Simulation summary

r²SCAN+rVV10 gives Nb2CSe2 (R-3m) (remark: metallic, and in good metals electrons carry most of the heat) a bulk/shear modulus ratio of 1.69, a longitudinal wave velocity of 4.23 km s⁻¹, a shear-wave speed c_s of 2.43 km s⁻¹, an average sound velocity of 2.70 km s⁻¹, a θ_Debye of 310 K and a lower limit of lattice thermal conductivity of 0.75 W/m-K.
r2SCAN meta-GGA gives La4Ni2Sn5 (C2/m) (remark: metallic, and in good metals electrons carry most of the heat) a bulk/shear modulus ratio of 1.86, a longitudinal wave velocity of 3.99 km s⁻¹, a shear-wave speed c_s of 2.23 km s⁻¹, an average sound velocity of 2.49 km s⁻¹, a θ_Debye of 249 K and a lower limit of lattice thermal conductivity of 0.53 W/m-K.
r2SCAN meta-GGA gives Zr4CoCu (P4/mcc) (remark: metallic, and in good metals electrons carry most of the heat) a bulk/shear modulus ratio of 6.67, a longitudinal wave velocity of 4.34 km s⁻¹, a shear-wave speed c_s of 1.53 km s⁻¹, an average sound velocity of 1.74 km s⁻¹, a θ_Debye of 195 K and a lower limit of lattice thermal conductivity of 0.58 W/m-K.
r²SCAN+rVV10 predicts that trigonal trimagnesium diantimonide has a bulk/shear modulus ratio of 2.29, a longitudinal wave velocity of 4.30 km s⁻¹, a shear-wave speed c_s of 2.26 km s⁻¹, an average sound velocity of 2.53 km s⁻¹, a θ_Debye of 254 K and a lower limit of lattice thermal conductivity of 0.56 W/m-K. When Mg3Sb2 (P-3m1) is measured, the longitudinal speed of sound is 3.794 km/s (polycrystal, resonant ultrasound spectroscopy), the transverse speed of sound is 1.984 km/s (polycrystal, resonant ultrasound spectroscopy) and the Debye temperature is 241 K (single crystal, calorimetric, T^3 term of low-temperature heat capacity).
r2SCAN meta-GGA gives Mg3Ag4In (R-3m) (remark: metallic, and in good metals electrons carry most of the heat) a bulk/shear modulus ratio of 2.51, a longitudinal wave velocity of 4.06 km s⁻¹, a shear-wave speed c_s of 2.07 km s⁻¹, an average sound velocity of 2.32 km s⁻¹, a θ_Debye of 262 K and a lower limit of lattice thermal conductivity of 0.66 W/m-K.
r²SCAN+rVV10 gives Ca8BiSb5 (I-4) (remark: metallic, and in good metals electrons carry most of the heat) a bulk/shear modulus ratio of 2.06, a longitudinal wave velocity of 3.94 km s⁻¹, a shear-wave speed c_s of 2.14 km s⁻¹, an average sound velocity of 2.39 km s⁻¹, a θ_Debye of 228 K and a lower limit of lattice thermal conductivity of 0.47 W/m-K.
r²SCAN+rVV10 gives (O2)RhF6 (P-1) (remark: metallic, and in good metals electrons carry most of the heat) a bulk/shear modulus ratio of 1.80, a longitudinal wave velocity of 2.79 km s⁻¹, a shear-wave speed c_s of 1.58 km s⁻¹, an average sound velocity of 1.75 km s⁻¹, a θ_Debye of 220 K and a lower limit of lattice thermal conductivity of 0.59 W/m-K.
r²SCAN+rVV10 gives ZrSnSe3 (C2/m) a bulk/shear modulus ratio of 1.96, a longitudinal wave velocity of 3.12 km s⁻¹, a shear-wave speed c_s of 1.72 km s⁻¹, an average sound velocity of 1.92 km s⁻¹, a θ_Debye of 186 K and a lower limit of lattice thermal conductivity of 0.39 W/m-K.
r2SCAN meta-GGA predicts that SrCa15 (P4/mmm) (remark: metallic, and in good metals electrons carry most of the heat) has a bulk/shear modulus ratio of 1.99, a longitudinal wave velocity of 4.23 km s⁻¹, a shear-wave speed c_s of 2.32 km s⁻¹, an average sound velocity of 2.59 km s⁻¹, a θ_Debye of 218 K and a lower limit of lattice thermal conductivity of 0.40 W/m-K.
r2SCAN meta-GGA gives BiScS2 (R-3m) (remark: metallic, and in good metals electrons carry most of the heat) a bulk/shear modulus ratio of 3.02, a longitudinal wave velocity of 4.21 km s⁻¹, a shear-wave speed c_s of 2.02 km s⁻¹, an average sound velocity of 2.27 km s⁻¹, a θ_Debye of 232 K and a lower limit of lattice thermal conductivity of 0.54 W/m-K.
r2SCAN meta-GGA gives Ca2RuP4 (Pbca) a bulk/shear modulus ratio of 1.57, a longitudinal wave velocity of 6.66 km s⁻¹, a shear-wave speed c_s of 3.91 km s⁻¹, an average sound velocity of 4.34 km s⁻¹, a θ_Debye of 481 K and a lower limit of lattice thermal conductivity of 1.1 W/m-K.
r2SCAN meta-GGA gives PdPtB (P2/m) (remark: metallic, and in good metals electrons carry most of the heat) a bulk/shear modulus ratio of 4.10, a longitudinal wave velocity of 4.55 km s⁻¹, a shear-wave speed c_s of 1.95 km s⁻¹, an average sound velocity of 2.21 km s⁻¹, a θ_Debye of 280 K and a lower limit of lattice thermal conductivity of 0.85 W/m-K.
r2SCAN meta-GGA predicts that TiCu4Au (F-43m) (remark: metallic, and in good metals electrons carry most of the heat) has a bulk/shear modulus ratio of 2.27, a longitudinal wave velocity of 5.03 km s⁻¹, a shear-wave speed c_s of 2.65 km s⁻¹, an average sound velocity of 2.96 km s⁻¹, a θ_Debye of 375 K and a lower limit of lattice thermal conductivity of 1.0 W/m-K.
r²SCAN+rVV10 predicts that CuIn5Se8 (F-43m) has a bulk/shear modulus ratio of 3.12, a longitudinal wave velocity of 3.95 km s⁻¹, a shear-wave speed c_s of 1.87 km s⁻¹, an average sound velocity of 2.11 km s⁻¹, a θ_Debye of 214 K and a lower limit of lattice thermal conductivity of 0.50 W/m-K.
r2SCAN meta-GGA predicts that BaPdAu (P-6m2) (remark: metallic, and in good metals electrons carry most of the heat) has a bulk/shear modulus ratio of 3.03, a longitudinal wave velocity of 3.01 km s⁻¹, a shear-wave speed c_s of 1.44 km s⁻¹, an average sound velocity of 1.62 km s⁻¹, a θ_Debye of 160 K and a lower limit of lattice thermal conductivity of 0.36 W/m-K.
r2SCAN meta-GGA predicts that Y2Ni (C2/m) (remark: metallic, and in good metals electrons carry most of the heat) has a bulk/shear modulus ratio of 2.05, a longitudinal wave velocity of 4.02 km s⁻¹, a shear-wave speed c_s of 2.18 km s⁻¹, an average sound velocity of 2.44 km s⁻¹, a θ_Debye of 250 K and a lower limit of lattice thermal conductivity of 0.55 W/m-K.